Ti [P6/mmm], +0.75% uniaxial strain along [0001] by PET-MAD-S 1.6 (machine-learned potential) (remark: without LO-TO splitting) -> highest optical phonon frequency at Γ 215 cm⁻¹
tetragonal barium sulfate (BaSO<sub>4</sub>) [I4<sub>1</sub>/amd] by PET-OMAD-S (machine-learned potential) (remark: without LO-TO splitting) -> highest optical phonon frequency at Γ 1082 cm⁻¹ [lab value: BaSO4 (Pnma): highest zone-centre phonon 1167 cm⁻¹ (Raman)]
zinc-blende AlAs [F-43m], -1% biaxial strain in the (111) plane by r2SCAN+D4 (remark: without LO-TO splitting) -> highest optical phonon frequency at Γ 369 cm⁻¹ [lab value: unstrained AlAs (zinc blende, F-43m): highest zone-centre phonon 363 cm⁻¹ (Raman)]
TiTaNbIr [F-43m], -0.5% biaxial strain in the (001) plane by HSE06 (remark: without LO-TO splitting) -> highest optical phonon frequency at Γ 261 cm⁻¹
trigonal SnCdS<sub>2</sub> [P3m1], in the SnHgS<sub>2</sub> lattice by r²SCAN (remark: without LO-TO splitting) -> highest optical phonon frequency at Γ 338 cm⁻¹
tetragonal BaMgZnGa<sub>2</sub> [I-4m2], +2% [110] uniaxial strain, lateral dimensions fixed by HSE06 (remark: without LO-TO splitting) -> highest optical phonon frequency at Γ 221 cm⁻¹
Sc3TiCu4 [P4/mmm] by PBEsol (remark: without LO-TO splitting) -> highest optical phonon frequency at Γ 246 cm⁻¹
orthorhombic ordered Ge<sub>0.5</sub>Si<sub>0.5</sub>O<sub>2</sub> [Cmmm], -1% (001) biaxial strain by r²SCAN (remark: without LO-TO splitting) -> highest optical phonon frequency at Γ 927 cm⁻¹